alpha-GeTe (#160), (0001) plane strained biaxially by -2.4% by PBE => V/N 27 Å³ per atom [observed: unstrained GeTe (Fm-3m): volume = 26.81 Å³/atom (diffraction)]
Bi2ScAlO6 (#146) by PBEsol (remark: doubtful) => hole effective mass (harmonic mean over directions) 1.880 m_e
ordered Mg0.5Zn0.5Si2O5 (#38) by SevenNet-0 (machine-learned potential) => V/N 10 Å³ per atom
rock-salt ZrN by PBEsol => density of states within about 0.2 eV of the Fermi energy 0.337 states/eV per atom
K3ClBr2 (P-6m2), P-6m2 order with 38% unlike pairs by HSE06@PBE => calculated Eg 5.6 eV
HfNbN2 (#51) by PET-MAD-S 1.6 (machine-learned potential) => configurational energy (P-6m2 ordering taken as zero) 11.80 meV atom⁻¹
wurtzite ZnTe (P63mc) by r2SCAN => ρ 5.604 g/cm3, average distance from each atom to its closest neighbor 2.647 Å, cell parameter a 4.312 Å, lattice constant c 7.100 Å, ⟨d⟩ from the Te site to its 4 NNs 2.648 Å [observed: a = 4.31, c = 7.09 Å (hexagonal high-temperature form, high-temperature form, above 430 C); ZnTe (zincblende, F-43m): density = 5.639 g/cm³]
ordered NbMoSe2.5Te1.5 (#6) by PBE+D3(BJ) => density of states within about 0.4 eV of the Fermi energy 0.434 states/eV per atom
ScAl5N6 (#146), (11-20) plane strained biaxially by +3% by PET-OMAD-S (machine-learned potential) => V/N 11 Å³ per atom
MnFePdNi5 (#123) by r2SCAN (remark: doubtful) => density of states within about 0.2 eV of the Fermi energy 0.469 states/eV per atom, spin polarization around the Fermi energy -39.24 %
LaYH6O6 (#174), at the lattice parameters of YInH6O6 by PBEsol => effective mass of electrons 0.62 m_e
ordered W0.5Mo0.5S1.75Se0.25 (#156), external pressure of 1 GPa by GFN1-xTB (tight binding) (remark: doubtful: it relaxed to a cell whose proportions differ from the given one's by over 8%) => V/N 17 Å³ per atom
ordered Hg0.25Zn0.75Ba0.5Ca0.5O2 (#123), +0.8% axial strain in the [100] direction by PBEsol => lattice constant c 15.31 Å, ρ 6.086 g/cm3, average distance from each atom to its closest neighbor 2.134 Å, distance from mercury to the closest atom in its first coordination shell 2.000 Å, longest Hg–X distance (X = first-shell neighbor) 2.000 Å, mean transverse normal strain -0.280 %
LiBiO3 (R-3c), at 4 GPa by SevenNet-0 (machine-learned potential) => V/N 12 Å³ per atom
ordered Cd0.125Zn0.875S0.75Te0.25 (#156) by r2SCAN (remark: doubtful: it includes the strain energy of another functional's geometry) => formation energy per atom -0.8 eV/atom
CuZnO2 (#160) by r2SCAN => ρ 5.827 g/cm3, average distance from each atom to its closest neighbor 1.945 Å, cell parameter a 3.195 Å, lattice constant c 31.12 Å, ⟨d⟩ from the Cu site to its 4 NNs 1.945 Å